formula & symmetry & lab value & theory & calculated E$_{g}$ [eV] \\
\hline
Th2S3-type Ti2O3 & Pnma & Ti2O3 (corundum, R-3c): band gap = 0.2 eV (optical conductivity) & DFT-HSE06 & 0.88 \\